Simulation summary

[r²SCAN] tetragonal O8Ti3V (P-4m2, no. 115): net spin moment = 0.08 μB per atom
[PBE+U] tetragonal K2O10V3Y2 (I4/mmm, no. 139): net spin moment = 0.18 μB per atom
[LDA (VWN)] Fe2Co2PdNi3 (Pmm2): net spin moment = 1.37 μB per atom
[LDA] SrRuO3 (Imma), +1.5% biaxial strain in the (001) plane: net spin moment = 0.31 μB per atom [lab value: unstrained SrRuO3 (perovskite): saturation moment per atom 0.32 μB (approximate, ground state)]
[GGA-PBE] RuNbO4 (Cmmm): net spin moment = 0.00 μB per atom
[WC] cubic Ni3Zn (Pm-3m, no. 221): net spin moment = 0.31 μB per atom
[HSE] BaFe2HfO6 (P4/mmm): net spin moment = 1.00 μB per atom
[LDA] γ-Ni: net spin moment = 0.61 μB per atom [lab value: saturation moment per atom 0.62 μB (experimental value quoted from the CRC Handbook)]
[LAK] orthorhombic CoF4Pd (Cmmm, no. 65) (remark: doubtful: the run may have ended in a false, metastable or unconverged electronic or spin state): net spin moment = 0.55 μB per atom
[r²SCAN] orthorhombic Co3La2 (Cmce, no. 64): net spin moment = 0.65 μB per atom
[r²SCAN] monoclinic F2Ni2O3Tl2 (C2/m, no. 12): net spin moment = 0.00 μB per atom
[PBE+U] monoclinic Li2Ni2O5Ti (C2, no. 5): net spin moment = 0.00 μB per atom